DFT results

* Si5Sn (I-4m2, #119), under 4.5 GPa pressure: BEEF-vdW V/N 21.5 Å^3/atom
* CdPbSe4Sn2 (C2/m, #12), +3% biaxial strain in (010), no Poisson relaxation: HSE (remark: without LO-TO splitting) ω_max(Γ) 153 1/cm
* B1 CdSe, (110) in-plane biaxial strain of -1.2%: r²SCAN V/N 22.7 Å^3/atom [measured: unstrained CdSe (P63mc): volume = 28.05 Å³/atom (diffraction)]
* AlGa3P4 (P3m1): GGA-PBEsol (remark: without LO-TO splitting) ω_max(Γ) 443 1/cm